Q: What does DFT (PBE) give for the (11-20) surface of InBP2 (R3m) (5.5 Å film) (remark: doubtful: the gap is so narrow that the bands may be crossed or inverted)?
A: The calculated minimum direct band gap is 0.333 eV.

Task: estimate the PBE0@PBE result for a 2D slab of orthorhombic AgNO2 (Imm2) (N = 3 layers).
Answer: calculated minimum direct band gap 3.612 eV

Task: estimate the DFT (PBEsol) result for a (0 1 0) slab of orthorhombic Ir3Pt (Pmmn) (5.8 Å thick layer).
Answer: work function Φ 5.6 eV

Task: estimate the DFT (PBEsol) result for a (1 0 0) slab of monoclinic Pb4SSe2Te (C2/m) (21.3 Å thick layer).
Answer: conduction band minimum below the vacuum level 4.6 eV

Task: estimate the DFT (PBE) result for a (0 0 1) slab of tetragonal Au (I4/mmm) (7.2 Å thick layer) (remark: doubtful).
Answer: electronic density of states near the Fermi level (within about 0.2 eV) 0.314 states/eV per atom

In the lab, GeS (Pnma) shows an electron affinity of 4.11 eV (photoemission ionisation energy minus band gap).
Task: estimate the LDA+SOC result for a 2D slab of orthorhombic GeS (N = 3 layers).
Answer: conduction band minimum below the vacuum level 3.8 eV

Task: estimate the DFT (PBEsol) result for trigonal Al4In7GaN12 (P3m1).
Answer: a-axis length 6.695 Å and unit-cell edge length c 8.275 Å

Task: estimate the DFT (PBEsol) result for a (11-20) slab of rhombohedral Cd2NF (R-3m) (3.5 Å thick layer).
Answer: electronic density of states near the Fermi level (within about 0.2 eV) 0.347 states/eV per atom